When DyTi₂Co₂ [I4/mmm] (ε_[100] = +0.75%, uniaxial) is calculated with DFT (PBEsol), the calculated band gap is 0.00 eV.

When Nb₁₀SnPb [C2/m] (ε_[100] = -1.5%, uniaxial) is calculated with DFT (PBEsol), the volume is 18.1 Å³/atom.

When Ca₂SiO₄ [Fddd] is calculated with PBE0+SOC (remark: without LO-TO splitting), the highest zone-center phonon frequency is 936 cm-1.

We ran MACE-MPA-0 (machine-learned potential) on V₂MoFe [F4̄3m] and found that its shear modulus (Hill average) is 63.64 GPa, its Young's modulus (Hill average) is 175.3 GPa, its elastic constant C11 is 330.9 GPa, its elastic constant C12 is 191.8 GPa, its elastic constant C44 is 59.97 GPa and its Poisson's ratio (Hill average) is 0.377.

We ran SCAN on Mg₂Pt₆C [Fm3̄m] and found that its volume is 14.1 Å³/atom.

We ran MACE-MPA-0 (machine-learned potential) on NaSc₂NbO₆ [R3] and found that its elastic constant C44 is 50.65 GPa, its highest zone-centre vibration of the computed cell is 679.0 cm⁻¹, its Poisson's ratio (Hill average) is 0.287, its longitudinal speed of sound in a polycrystal is 6.914 km/s, its transverse speed of sound in a polycrystal is 3.779 km/s and its elastic Debye temperature is 540.5 K.

We ran DFT (PBEsol) on RbScO2 [P4/nmm] (at 3 GPa) and found that its static dielectric constant is 8.2.

When idealized high-cristobalite GaPO₄ is calculated with r²SCAN+D3(BJ), the formation energy is -2.22 eV/atom. In the lab, GaPO4 (trigonal, P3121) shows a formation enthalpy of -1413 kJ/mol.

We ran HSE06+D3 on H [Pa3̄] (pressure: 4 GPa) (remark: doubtful: two programs disagree under rVV10) and found that its volume is 6.3 Å³/atom.

We ran DFT (r2SCAN) on TiAu4 [I4/m] (+2.4% biaxial strain in the (110) plane) and found that its volume is 17.3 Å³/atom.

We ran optB86b-vdW on ZrNbN₂ [P6̄] and found that its formation energy is -1.48 eV/atom.

When Zn₃CdS₄ [P6₃mc] is calculated with DFT (r2SCAN), the highest zone-centre vibration of the computed cell is 332.4 cm⁻¹ and the energy of mixing from CdS and ZnS in the P63mc structure is 10.94 meV/atom.

When MgLu₂SiO₆ [I4/m] is calculated with DFT (PBEsol), the hole mass (harmonic mean over directions) is 2.085 m_e.

We ran DFT (r2SCAN) on Au₂Cu [P4/nmm] and found that its volume is 15.5 Å³/atom.

We ran DFT (r2SCAN) on Sc3Ru2Cu [Cmmm] and found that its formation energy is -0.55 eV/atom.

When Ra₂Mg₄Se₃S₃ [C2] is calculated with hybrid DFT (HSE06), the mean distance from S to its 2 nearest neighbours is 2.510 Å and the mean distance from Se to its 2 nearest neighbours is 2.602 Å.

We ran DFT (r2SCAN) on Ni3S [Cmcm] (+4.5% biaxial strain in the (001) plane, other dimensions held) and found that its mean distance to the nearest neighbour is 2.203 Å, its shortest distance from Ni to its first shell of neighbours is 2.160 Å and its longest distance from Ni to its first shell of neighbours is 2.253 Å.

When TiNb₃Pd₈ [Immm] is calculated with DFT (r2SCAN), the formation energy is -0.47 eV/atom.

When ScPd₂Si₂ [I4/mmm] is calculated with DFT (r2SCAN), the volume is 16.0 Å³/atom.

When YAgSe₂ [P3m1] is calculated with PET-OMAD-S (machine-learned potential), the shear modulus (Hill average) is 15.25 GPa, the Young's modulus (Hill average) is 42.15 GPa, the elastic constant C11 is 92.05 GPa, the elastic constant C12 is 44.38 GPa, the elastic constant C13 is 46.23 GPa and the elastic constant C33 is 79.48 GPa.

We ran PET-OMAD-S (machine-learned potential) on CaAuP [Amm2] and found that its highest zone-centre vibration of the computed cell is 335.2 cm⁻¹.

When BiSbSSe2 [C2/m] is calculated with r²SCAN+rVV10, the volume is 27.2 Å³/atom.

We ran DFT (PBEsol) on VP2 [C2/m] (remark: without LO-TO splitting) and found that its highest zone-center phonon frequency is 460 cm-1.

When 2H-MoTe2 [P63/mmc] is calculated with hybrid DFT (HSE06), the calculated smallest direct gap is 1.416 eV. Experiment gives it a smallest direct gap of 1.06 eV (roughly, as the A exciton's energy, at an unstated temperature, by spectroscopic ellipsometry, on exfoliated multilayer flakes).